Formula; Symmetry; System; experiment; Theory; Remark; Volume [Å3/atom]
Sr2PbO4 (strontium orthoplumbate); Pbam, no. 55; -; volume 15.47 Å³/atom (diffraction); r²SCAN; -; 16
NbCoO3; R-3, no. 148; -; -; GGA-PBEsol; not the ground state; 11
P; P2/m; -; P (Cmce): volume 19.03 Å³/atom (293 K, diffraction); rVV10; -; 21
TiZrLa2Ge2; Immm, no. 71; -; -; PET-OMat-S (machine-learned potential); -; 25
Cu3SbTe4; P-43m; -; -; r2SCAN+D4; -; 28
WTi2B6; R-3m, no. 166; -; -; HSE; -; 8
BeLi2SiTe4; I-4, no. 82; pressure: 6 GPa; -; GGA-PBEsol; -; 23
zinc metagermanate ilmenite; -; (11-20) in-plane biaxial strain of +1.5%; -; GGA-PBEsol; -; 10
Ti4Si2CN; P-3m1, no. 164; -; -; PET-MAD-S 1.6 (machine-learned potential); -; 13
Pt4Ge4Te3S; R3, no. 146; -; -; r2SCAN+SOC; -; 20
ZrGd3O; P-4m2, no. 115; under uniaxial strain of -3% in the [001] direction; -; HSE; -; 24
TaCu3SeS2Te; Cm, no. 8; -; -; GGA-PBEsol; -; 22
AlCuScLi; F-43m, no. 216; -; -; rev-vdW-DF2; -; 15
ZnLiCsTe2; P3m1, no. 156; -; -; r²SCAN; -; 33
Ag2PSe4; I-42m, no. 121; -; -; GGA-PBEsol; doubtful: it relaxed to a cell whose proportions differ from the given one's by over 8%; 26
V3NbPt4; I4/mmm, no. 139; -; -; r²SCAN; -; 15